First-principles data

B19 VPt; r²SCAN; formation enthalpy: -0.60 eV per atom
Au5Sn2Sb2 in C2/m, #12, neutral Sn-on-Sb antisite (SnSb), 27-atom supercell, referenced to the pure elements; GAM (remark: doubtful: it includes the strain energy of another functional's geometry); energy of formation: -0.32 eV
Ta6CrRu in I4/mmm, #139, (100) surface, film thickness 11.2 Å; vdW-DF-cx; workfunction: 4.22 eV
Ba6In4O10TeSe in I4/mmm, #139; GGA-PBEsol; mean atomic volume: 18.9 A^3/atom
Ca5VO6 in C2/m; r2SCAN+D3(BJ) (remark: not the ground state); maximum local spin moment: 2.408 μB
Rh2AgAu3Zn6 in I4mm, #107; AM05; density of states N(E) averaged over approximately EF ± 0.4 eV: 0.265 states/eV per atom
CaGa2SiN4 in I-42m, #121, neutral Si vacancy (VSi), cell size N_atoms = 32; GGA-PBEsol (remark: doubtful: the moment doesn't fit the electron count, so bands are partly filled on this k-mesh); calculated largest energy gap near the Fermi level: 0.748 eV; calculated energy gap between occupied and unoccupied states: 0.000 eV
Heusler DyPd2Sn; SevenNet-l3i5 (machine-learned potential); mean atomic volume: 19.6 A^3/atom; vs experimental value: volume = 18.97 Å³/atom (diffraction)
TeAsCl in P3m1, #156; GLLB-SC; harmonic mean of the directional hole effective masses: 0.823 m₀
SbS2 in C2/m, sheet, 1 layer; HSE06+D3; calculated energy gap: 2.09 eV
Ru2CoNi3Al6 in P4mm, #99, neutral Ni vacancy (VNi) (next to 8 Al, 1 Co and 5 Ni), 48-atom supercell, referenced to the pure elements; r2SCAN+rVV10; energy of formation: 1.52 eV
Ir2Co2PtAl5 in P-1; r²SCAN; density of states N(E) averaged over approximately EF ± 0.4 eV: 0.352 states/eV per atom
Cs2CeI5Br in Cm; MS2 (remark: doubtful: it includes the strain energy of another functional's geometry); E_mix (ref. Cs2CeBr6 and Cs2CeI6, both P-3m1): 2.149 meV atom⁻¹
NbW3S6Se2 in Imm2, #44, neutral S vacancy (VS) (next to 1 Nb and 2 W), 24-atom supercell, referenced to the pure elements; PET-OMat-S (machine-learned potential) (remark: doubtful: it includes the strain energy of another functional's geometry); energy of formation: 3.26 eV
Cd3Al2GaAs3Se3 in Cm, #8; PBEsol+D3; electron effective mass m*: 0.06 m₀
VWSn in I4/mmm, #139, (110) surface, film thickness 4.5 Å; WC; density of states N(E) averaged over approximately EF ± 0.2 eV: 1.206 states/eV per atom; spin polarization near EF: -18.32 %; maximum local spin moment: 0.858 μB
SrPt2O6 in P-31m, #162, neutral Pt vacancy (VPt), cell size N_atoms = 27; r²SCAN; mean outward NN displacement Δr around the defect: 0.244 angstrom; maximum host-atom displacement: 0.351 angstrom
CoTeI in C2/m, #12, two-dimensional crystal, 1L; TM (remark: doubtful: it includes the strain energy of another functional's geometry); formation enthalpy: -0.26 eV per atom
Sc8C4Sb2AsP in Imm2, #44; PET-OMat-S (machine-learned potential); bulk modulus B: 101 GPa
Li4CaSb2 in R-3m, #166, (10-11) surface, film thickness 7.9 Å; PBEsol+D3(BJ); CBM depth below vacuum: 1.86 eV
Hf6Fe5Ni in Immm, #71; HISS; calculated energy gap: 0.00 eV
La2Pd5Pt7Sb2 in Fmm2, #42; rSCAN (remark: doubtful: it includes the strain energy of another functional's geometry); formation enthalpy: -0.56 eV per atom
RbAg3Te2 in P-3m1, #164, neutral Ag vacancy (VAg), 36-atom supercell, referenced to the pure elements; r2SCAN+rVV10 (remark: doubtful: it includes the strain energy of another functional's geometry); energy of formation: 1.12 eV
KGeF3 in P2_1/m, #11, (100) surface, film thickness 13.5 Å; GGA-PBEsol; E_surf: 0.15 J/m²